Computed values

Q: What does MS2 give for CaSO4 (Cmcm)?
A: The calculated band gap is 6.11 eV.

Q: What does HSE give for trigonal AgAl3Ti (#156)?
A: The calculated band gap is 0.00 eV.

Task: estimate the HSE result for rhombohedral Cl2HK (#166) (in the TlHCl2 lattice).
Answer: calculated band gap 6.52 eV

Task: estimate the DD-r2SCANH result for rhombohedral C6Si5Zr (#146) (in the TiSi5C6 lattice).
Answer: calculated band gap 2.03 eV

Task: estimate the SOGGA11-X result for monoclinic ordered Cd0.75Zn0.25O (#6) (under +5.4% shear between [001] and [010]).
Answer: calculated band gap 3.18 eV
Experiment gives unstrained Cd0.75Zn0.25O (alloy, Fm-3m) an optical gap of 2.8 eV.

Task: estimate the HSE12s result for A15 V3Sb (Pm-3n).
Answer: calculated band gap 0.00 eV
Measurements on it find a band gap of 0 eV (A15, a metal, no gap).

Task: estimate the HSE result for cubic AsCsK2 (#225).
Answer: calculated band gap 1.56 eV

Task: estimate the r2SCAN0 result for rhombohedral CsF6Os (#148) (ε_[1-100] = +1.5%, uniaxial).
Answer: calculated band gap 5.02 eV

Task: estimate the HSE result for chalcopyrite Ga0.5Al0.5N ((100) biaxial strain, ε_∥ = +2.4%, ε_⊥ = 0).
Answer: calculated band gap 3.81 eV

Q: What does GGA-PBEsol give for tetragonal CdGeK2S4 (#82)?
A: The calculated band gap is 2.22 eV.

Q: What does GGA-PBEsol give for monoclinic HgPb3STe3 (#6)?
A: The calculated band gap is 0.52 eV.

Q: What does AM05 give for tetragonal CuPbTi2 (#123)?
A: The calculated band gap is 0.00 eV.

Q: What does evGW0@r2SCAN give for triclinic Bi4MgO8 (#2)?
A: The calculated band gap is 2.30 eV.

Task: estimate the HSE06+D3 result for rhombohedral S5SeZr3 (#146) ((0001) biaxial strain, ε_∥ = +1%, ε_⊥ = 0).
Answer: calculated band gap 1.75 eV

Q: What does AM05 give for layered LiNbO2 (uniaxial strain ∥ [11-20]: +3%, transverse dimensions constant)?
A: The calculated band gap is 1.36 eV.

Q: What does rev-vdW-DF2 give for rhombohedral N3Zr4 (#166)?
A: The calculated band gap is 0.00 eV.

Q: What does HSE give for Ge2N2O (Cmc21) (+0.8% biaxial strain in the (001) plane)?
A: The calculated band gap is 4.40 eV.

Q: What does HISS give for orthorhombic HgSeTe2Zn2 (#44) (uniaxial strain ∥ [010]: +1%, transverse dimensions constant)?
A: The calculated band gap is 1.38 eV.

Task: estimate the SG4 result for orthorhombic C3HfTa2 (#71).
Answer: calculated band gap 0.00 eV

Q: What does HISS give for rhombohedral Se8Sn3Te (#166) (under +2.25% shear between [11-20] and [0001]) (remark: doubtful)?
A: The calculated band gap is 0.39 eV.

Task: estimate the HSE result for rhombohedral Mg2NbO6Ti (#146) (remark: doubtful).
Answer: calculated band gap 1.81 eV

Q: What does HSE give for tetragonal CdF4Rb2 (#139) (-0.8% biaxial strain parallel to (001))?
A: The calculated band gap is 5.84 eV.

Q: What does HSE give for orthorhombic AuNaS (#63)?
A: The calculated band gap is 2.95 eV.

Q: What does HSE give for rhombohedral NbP2Y (#166) (in the YHfP2 lattice)?
A: The calculated band gap is 0.00 eV.

Task: estimate the HSE result for tetragonal B2Y (#139) (in the YC2 lattice).
Answer: calculated band gap 0.00 eV
In experiments on unstrained B2Y (P6/mmm), the band gap is 0 eV (metallic, no gap).

Task: estimate the HSE result for orthorhombic CuRhZr4 (#65).
Answer: calculated band gap 0.00 eV

Task: estimate the HSE result for trigonal As3Ga5InN3 (#156).
Answer: calculated band gap 0.00 eV

Q: What does BLYP give for tetragonal Al4Ru5W (#123)?
A: The calculated band gap is 0.00 eV.

Task: estimate the rSCAN result for trigonal C4Ge3Ti (#156) (in the TiSi3C4 lattice).
Answer: calculated band gap 0.90 eV

Q: What does HSE give for rhombohedral BrLi2LuO6 (#148) (at 8 GPa)?
A: The calculated band gap is 3.67 eV.

Task: estimate the LDA (VWN) result for tetragonal CdPtW (#129) (-1.5% biaxial strain parallel to (001)).
Answer: calculated band gap 0.00 eV

Q: What does GW (G0W0 from HSE06) give for cubic PbRhTa (#216)?
A: The calculated band gap is 1.41 eV.